DFT results

BiAsPI (P3m1), 1 GPa; CHGNet 0.3.0 (machine-learned potential); volume: 28.9 Å³ per atom
Mo3ReS5Se3 (P3m1), uniaxial [11-20] strain of -1.2%; r2SCAN+D3(BJ); average strain perpendicular to the loading direction: 0.262 %
indium gallium aluminum phosphide (InGaAlP3) (Imm2); revPBE; CBM effective mass: 0.12 m₀
CsCl-type YCu, 4 GPa; GGA-PBEsol; length of lattice vector a: 3.372 Å; ρ: 6.603 g/cc; average nearest-neighbor distance ⟨d_NN⟩: 2.920 Å; minimum distance from Cu to its nearest neighbors: 2.920 Å; first-shell Cu bond distance (max.): 2.920 Å; relative change in volume ΔV/V_0: -4.548 % [experiment: YCu (CsCl type, Pm-3m) at ambient pressure: a = 3.476 Å (298 K)]
zinc iron bromide (Zn3FeBr8), 2D sheet; GGA-PBEsol; vacuum work function: 5.21 eV
platinum palladium nickel silicide (PtPd2NiSi4) (Pm), ε_biax = +3% in the (001) plane, all other strains zero; GGA-PBEsol; average nearest-neighbor distance ⟨d_NN⟩: 2.402 Å; minimum distance from Ni to its nearest neighbors: 2.372 Å; first-shell Ni bond distance (max.): 2.559 Å
vanadium indium oxide (V2InO4) (Fd-3m); SevenNet-l3i5 (machine-learned potential) (remark: not the ground state); B_0: 146 GPa
β-FeB (Pnma), +2.25% uniaxial strain along [010]; CHGNet 0.3.0 (machine-learned potential); volume: 8.0 Å³ per atom [experiment: unstrained FeB (Pnma): volume = 8.23 Å³/atom (300 K, diffraction)]
rocksalt tantalum(IV) carbide; SevenNet-l3i5 (machine-learned potential); enthalpy of formation: -0.63 eV/atom [experiment: formation enthalpy = -144.1 kJ/mol, or -0.7467 eV/atom (compiled thermochemical value)]
lanthanum yttrium lutetium oxide (LaY2LuO6) (P3m1); GGA-PBEsol (remark: doubtful); cell length c: 11.61 Å; average of the 4 shortest interatomic distances from the Lu site: 2.196 Å
cesium scandium double molybdate (CsScMo2O8) (P-3m1), uniaxial [1-100] strain of -0.5%; GGA-PBE (remark: doubtful); harmonic mean of the directional hole effective masses: 3.345 m₀
fluorite-type cobalt disilicide (Fm-3m), ε_biax = +2% in the (001) plane, all other strains zero; DFT-LDA; density of states within about 0.2 eV of the Fermi energy: 0.348 states/eV per atom; average Fermi velocity: 7.430 10⁵ m/s; strain energy E_s: 12.90 meV per atom; average in-plane stress (tensile positive): 7.987 GPa